First-principles data

crystal; space group; theory; cell volume per atom [Å³/atom]; measured
ordered Mg0.5Zn0.5Te; R3m, rhombohedral; DFT-PBEsol; 30.5; -
BrCl5Cs2PbSn; I4mm, tetragonal; DFT-PBEsol; 35.3; -
Al5As6In; Cm, monoclinic; DFT-PBEsol; 23.7; -
S2SeZr; Pm, monoclinic; r2SCAN+D3(BJ); 22.1; -
InAl3O6; R3; PW91; 9.7; -
GeIrNiSi; Pmc21, orthorhombic; PET-OMat-S (machine-learned potential); 14.0; -
TiO2; P6222; DFT-PBE; 20.2; TiO2 (P42/mnm): volume 10.38 Å³/atom (diffraction)
HfNbO8Ta2; Imm2, orthorhombic; DFT-PBE; 12.2; -